First-principles data

Compound & Symmetry & Case & measured & Theory & Remark & Work function [eV] \\
\hline
TiMo (100) surface & Cmmm & 6.3 Å thin film & - & DFT-PBE & - & 3.64 \\
GaSn (100) surface & I$\bar{4}$m2 & 16.6 Å thin film & - & DFT-PBE & - & 4.10 \\
face-centered cubic Al (111) surface & - & 11.5 Å thin film & work function = 4.25 eV (fcc, (111) face) & RPBE+D3 & - & 4.02 \\
TiMoN (110) surface & I4$_{1}$md & 4.4 Å thin film & - & SCAN & - & 3.65 \\
WVS3Te & Pmn21 & sheet, 2 layers thick & - & PBE+D3(BJ) & doubtful & 5.75 \\
CoPtGeSi & P21 & (100) surface, 14.4 Å film & - & optB86b-vdW & - & 4.86 \\
B2 NiAl & Pm-3m & (110) surface, 8.1 Å film & work function = 4.81 eV (CsCl structure (B2), (110) face, photoemission low-energy cutoff) & DFT-PBE & - & 4.56 \\
HfPdSi (001) surface & Pnma & 15.0 Å thin film & - & DFT-PBEsol & - & 3.93 \\
ordered Sn$_{1.5}$Ge$_{1.5}$H & - & two-dimensional structure, Cl-terminated in place of the outermost H & - & DFT-PBEsol & - & 5.86 \\
PtPb$_{4}$ (001) surface & Ccce & 13.4 Å thin film & - & DFT-PBEsol & - & 3.93 \\
Ag2Cu2Al & R3m & (11-20) surface, 5.6 Å film & - & DFT-PBE & - & 4.14 \\
Fe (001) surface & Fm$\bar{3}$m & 8.5 Å thin film & Fe (Im-3m): work function = 4.4 eV ((001) face, approximate value) & DFT-PBE & doubtful & 4.89 \\